Simulation summary

Compound, Space group, Functional, Remark, Result, expt.
CaFeO₃ (calcium ferrate(IV)), "Pnma, no. 62", r²SCAN+rVV10, the magnetic order is undecided, largest atomic magnetic moment 3.10 μB; saturation magnetization 0.85 T; magnitude of the spin polarisation P at the Fermi energy 4 %; energy by which FM order is favored over the best competing order 2 meV per magnetic atom, "ordered moment = 3.5 μB (for Fe, the larger of two Fe moments, in a spiral model, at 15 K, by neutron diffraction, on a powder)"
SrNp₂O₆, "C2/c, no. 15", r²SCAN, -, largest atomic magnetic moment 1.78 μB, -
CoMn₂MoO₆, "R3, no. 146", r²SCAN+U, -, largest atomic magnetic moment 4.13 μB; saturation magnetization 0.00 T; energy by which FM order is favored over the best competing order -21.8 meV per magnetic atom, -
Sc12Co4Ru3, Immm, r²SCAN, -, largest atomic magnetic moment 1.14 μB; saturation magnetization 0.01 T; magnitude of the spin polarisation P at the Fermi energy 17 %; energy by which FM order is favored over the best competing order 5 meV per magnetic atom, -